Calculated properties

compound & symmetry & case & theory & remark & result & observed \\
\hline
Ba2TaSnO6 & P4/mmm, #123 & - & MACE-MPA-0 (machine-learned potential) & - & lowest zone-centre optic mode frequency (negative when imaginary) -57.70 cm-1 & - \\
MoS2 & - & sheet, -0.8% uniaxial strain in its plane, at right angles to a shortest lattice vector & HSE06@PBE & - & theoretical energy gap 2.4 eV & - \\
In3Al2N2P3 & R3m, #160 & pressurized to 2.5 GPa & PBEsol & - & volume 19 Å3/atom & - \\
Y6ScGaN8 & C2/m, #12 & - & PET-OMat-S+D3(BJ) (machine-learned potential) & - & enthalpy of formation -1.7 eV per atom & - \\
TiSiC2 & P3m1, #156 & - & r²SCAN & - & Voigt–Reuss–Hill shear modulus 86.59 GPa; VRH-averaged elastic modulus E 225.9 GPa; elastic stiffness c11 353.6 GPa; elastic stiffness c12 111.3 GPa; elastic stiffness c13 105.2 GPa & - \\
Pt2Pd3Ge2V3 & P3m1, #156 & - & optB86b-vdW & - & magnetization M 0.1 μ_B/atom & - \\
Hf2TiSiO8 & Cmm2 & - & LDA & - & me* 1.33 m_0 & - \\
alpha-PtO2 & P-3m1 & +3.6% biaxial strain in the (0001) plane & PBE+D3(BJ) & - & strain along the (0001) plane normal -4.216 % & - \\
Cs2CdPbBr6 & Fm-3m, #225 & - & PET-MAD-S 1.6 (machine-learned potential) & without LO-TO splitting & top zone-centre optical mode 176 cm-1 & - \\
indium(II) telluride & P6_3/mmc, #194 & -3.6% (0001) biaxial strain & PBEsol+D3(BJ) & without LO-TO splitting & top zone-centre optical mode 228 cm-1 & - \\
Cs2PtC2 & P-3m1, #164 & - & MS2 & - & theoretical lowest direct band-gap energy E_dir 1.304 eV & - \\
Hg2MgS2Se & I-4m2, #119 & - & PBE+D3(BJ) & - & volume 26 Å3/atom & - \\
sodium metaantimonate & P4/mbm, #127 & - & HSE03 & - & theoretical energy gap 2.0 eV & NaSbO3 (ilmenite, R-3): band gap 3.6 eV \\
cubic perovskite strontium tin oxide & - & - & PBE & - & density ρ 6.122 g/cm³; ⟨dNN⟩ 2.220 angstrom; length of lattice vector a 4.101 angstrom; ⟨d⟩ from the Sn site to its 6 NNs 2.051 angstrom & SrSnO3 (perovskite, Pnma): density 6.434 g/cm³ (from unit-cell volume) \\
BaSrBi4O12 & P2/m, #10 & - & RPBE & doubtful: it includes the strain energy of another functional's geometry & enthalpy of formation -1.2 eV per atom & - \\
In6AlP7 & I-4m2 & +3% biaxial strain in the (001) plane & LDA & - & strain along the (001) plane normal -3.507 % & - \\
h-tungstic oxide & P6/mmm, #191 & - & PET-OMAD-S (machine-learned potential) & - & B0 177 GPa & WO3 (P21/c): bulk modulus 27 GPa \\
Sn2SSe3 & P-6m2, #187 & fixed W2SSe3 cell & LAK & doubtful & electronic DOS in a window of about ±0.4 eV centered on the Fermi energy 0.551 states/eV per atom & - \\
ScTeCl & - & two-dimensional crystal & LDA & - & length of lattice vector a 4.306 angstrom; b-axis lattice constant 5.932 angstrom; ⟨dNN⟩ 2.414 angstrom; thickness between the outermost atoms 5.732 angstrom; minimum first-shell coordination distance d_min of Te 2.775 angstrom; maximum distance from Te to its first-shell neighbors 2.785 angstrom & - \\
CoNiAl2 & P4/mmm, #123 & pressurized to 4 GPa & r²SCAN & - & lowest zone-centre optic mode frequency (negative when imaginary) 200.1 cm-1 & - \\
titanium monophosphide & Fm-3m, #225 & - & WC & - & electronic DOS in a window of about ±0.2 eV centered on the Fermi energy 0.659 states/eV per atom; mean magnitude of the group velocity on the Fermi surface 5.039 10⁵ m/s & - \\
lanthanum scandium oxide & P3m1, #156 & - & SevenNet-l3i5 (machine-learned potential) & - & lowest zone-centre optic mode frequency (negative when imaginary) 118.1 cm-1 & - \\
YAg & Pm-3m & - & MACE-MPA-0 (machine-learned potential) & - & B0 62 GPa & bulk modulus 70.1 GPa (single crystal, from measured single-crystal elastic constants) \\
YSc2AlN4 & Cm & +1.5% biaxial strain in the (100) plane, other dimensions held & LDA & - & me* 0.27 m_0 & - \\